DFT results

Crystal  Symmetry  measured  Functional  Remark  Highest-frequency Γ mode without LO–TO splitting [cm-1]
iodide sodalite (Na4Al3Si3O12I)  -  -  r²SCAN  without LO-TO splitting  1095
trigonal TlPbSbBr6  P-31c  -  r2SCAN+rVV10  has imaginary modes; without LO-TO splitting  184
orthorhombic Sr2FeScO5  Cmc21  Sr2FeScO5 (Ima2): highest zone-centre phonon 697 cm⁻¹ (powder, 295 K, Raman)  r2SCAN+U  without LO-TO splitting  659
tetragonal Ca3ZnON2  P4/mmm  -  r²SCAN  without LO-TO splitting  699
triclinic Sm3AuO6  P-1  -  r²SCAN  without LO-TO splitting  638
orthorhombic ordered BaTe0.25Se0.75  Pmmm  -  r2SCAN+rVV10  without LO-TO splitting  136
InSbTe3  P21/m  -  r2SCAN+rVV10  without LO-TO splitting  174
La3Ni4Ge4  Immm  -  r²SCAN  without LO-TO splitting  254
CsPrMo2O8  Pccm  -  r²SCAN  without LO-TO splitting  970
orthorhombic FeOF  Pnma  -  r2SCAN+U  without LO-TO splitting  765
orthorhombic SrNb2O4  Pbcm  -  r²SCAN  without LO-TO splitting  700
rhombohedral ordered In0.5Al0.5As  R3m  -  r2SCAN+rVV10  without LO-TO splitting  357
Sr4OBr6  P63mc  -  r2SCAN+rVV10  without LO-TO splitting  368
orthorhombic KBaAsO4  Pnma  -  r²SCAN  has imaginary modes; without LO-TO splitting  858
trigonal AgCuF6  P312  -  r²SCAN  without LO-TO splitting  489
cubic Cu2O(SeO3)  P213  highest zone-centre phonon 831 cm⁻¹ (cubic P2_13, single crystal, 20 K, IR reflectance)  r²SCAN  without LO-TO splitting  798
LuMn2O5  Pbam  -  r2SCAN+U  without LO-TO splitting  719
monoclinic Mo3Al8  C2/m  -  r²SCAN  without LO-TO splitting  420
triclinic WBrCl3  P-1  -  r2SCAN+U+rVV10  without LO-TO splitting  357
monoclinic Mg2V3O8  C2/m  -  r2SCAN+U  without LO-TO splitting  711
tetragonal NaAuF4  I4/mcm  -  r²SCAN  without LO-TO splitting  579
orthorhombic Sr2HfS4  Pbam  -  r2SCAN+rVV10  without LO-TO splitting  340
orthorhombic ordered Hg0.25Zn0.75Te  Pmn21  -  r2SCAN+rVV10  without LO-TO splitting  188
MgTeO4  P21/c  -  r²SCAN  without LO-TO splitting  786